Task: estimate the MS1 result for a (110) slab of tetragonal Al₂InIr₃ (P4/mmm) (10.5 Å film).
Answer: work function 4.97 eV

Task: estimate the HISS+SOC result for a thin (001)-oriented layer of Ga₂Sc₃N₅ (about 8 Å thick ({110} on the underlying cubic axes), with P for the outermost N) (remark: doubtful: this k-mesh is coarse for a metal).
Answer: work function 4.40 eV

Q: What does r²SCAN+D3(BJ)-ATM give for the (100) surface of Ag8In (I4/mmm) (13.0 Å film) (remark: doubtful)?
A: The work function is 4.12 eV.

Q: What does PBEsol give for a (111) slab of fcc cobalt (4.0 Å film)?
A: The work function is 5.15 eV.
Measurements on Co (fcc, Fm-3m) find a work function of 5 eV.

Task: estimate the vdW-DF result for the (110) surface of TiFe2Rh (F-43m) (8.3 Å film) (remark: doubtful).
Answer: work function 4.23 eV

Task: estimate the LDA result for a (110) slab of cubic GaPtGe (F4̄3m) (4.2 Å film).
Answer: work function 4.91 eV

Task: estimate the vdW-DF-cx result for a (101) slab of tetragonal NiIr₂Sc₃ (P4/mmm) (9.0 Å film).
Answer: work function 2.77 eV

Task: estimate the r2SCAN result for a thin (001)-oriented layer of Zn₂Cu₂Au₂Pd (about 12 Å thick (on the ordered crystal's own axes), with In for the outermost Au).
Answer: work function 4.36 eV

Q: What does r2SCAN give for a (112̄0) slab of rhombohedral Pt₂CoRh (R3̄m) (9.4 Å film) (remark: doubtful)?
A: The work function is 4.79 eV.

Q: What does r2SCAN give for a (100) slab of tetragonal Ta₂ZrHfSi₂ (I4mm) (5.7 Å film)?
A: The work function is 3.95 eV.

Q: What does PBEsol give for the (11-20) surface of BaLa3 (R-3m) (11.2 Å film)?
A: The work function is 2.65 eV.

Task: estimate the PBEsol result for a thin (001)-oriented layer of BiAuTe (about 10 Å thick (on the ordered crystal's own axes), with As for the outermost Bi).
Answer: work function 4.71 eV

Task: estimate the rev-vdW-DF2 result for a (101) slab of tetragonal Mo₄WNb₅ (P4/mmm) (12.5 Å film).
Answer: work function 3.96 eV

Task: estimate the HSE06 result for a (100) slab of tetragonal Ta₂HfGe₂ (P4/mbm) (6.9 Å film).
Answer: work function 4.48 eV

Task: estimate the r2SCAN result for the (110) surface of Nb8Rh (I4/mmm) (20.5 Å film).
Answer: work function 4.56 eV

Q: What does PBEsol give for a (100) slab of tetragonal neptunium diarsenide (P4/nmm) (5.9 Å film)?
A: The work function is 3.91 eV.

Task: estimate the HSE12s result for a (110) film of Zr2NbAg (about 7 Å thick).
Answer: work function 4.14 eV

Task: estimate the HSE06 result for the (100) surface of LaAuZn2Si (Imm2) (12.7 Å film).
Answer: work function 3.81 eV

Q: What does PBEsol give for a (010) slab of orthorhombic BiIn₂IrO₈ (Cmmm) (6.9 Å film) (remark: not the ground state)?
A: The work function is 6.23 eV.

Q: What does LDA give for a sheet of MoTe2 (P21/m) (2 layers)?
A: The work function is 4.78 eV.
Experiment gives MoTe2 (1T' (monoclinic), P21/m) a work function of 4.5 eV (film, UPS).

Q: What does AM05 give for a (010) slab of monoclinic Sn₃Pd₂Ca₃ (C2/m) (11.5 Å film)?
A: The work function is 3.39 eV.

Task: estimate the r²SCAN+SOC result for a (001) film of ScAs (about 14 Å thick, with Y for the outermost Sc).
Answer: work function 3.90 eV

Task: estimate the HSEsol result for a (101̄0) slab of hexagonal SnAuSc (P6₃mc) (11.8 Å film).
Answer: work function 4.67 eV

Q: What does TASK give for the (100) surface of YIr2P2 (P4/nmm) (8.2 Å film)?
A: The work function is 3.88 eV.

Q: What does PBEsol give for a (100) slab of tetragonal ZrCaP (P4/nmm) (6.2 Å film)?
A: The work function is 3.47 eV.

Task: estimate the r²SCAN+SOC result for the (010) surface of RuB (Immm) (4.9 Å film).
Answer: work function 5.54 eV

Q: What does HSE06 give for a (001) slab of orthorhombic AgHfSc (Pnma) (12.1 Å film)?
A: The work function is 3.72 eV.

Q: What does r2SCAN give for the (110) surface of MgZrCo2 (Fm-3m) (8.6 Å film)?
A: The work function is 4.10 eV.

Q: What does PBEsol give for a (010) slab of orthorhombic AuCa₂Sr (Pnma) (14.9 Å film)?
A: The work function is 2.68 eV.

Q: What does mBEEF give for a thin (0001)-oriented layer of Sc₃YMg₃ (about 13 Å thick (on the ordered crystal's own axes), with In for the outermost Mg)?
A: The work function is 3.72 eV.

Task: estimate the PBEsol result for a (101̄1) slab of rhombohedral Au₃Pt₂ (R3̄m) (4.9 Å film).
Answer: work function 5.82 eV

Task: estimate the optB88-vdW result for a (010) slab of monoclinic Mo₂N₃ (Cm) (12.8 Å film) (remark: doubtful).
Answer: work function 4.48 eV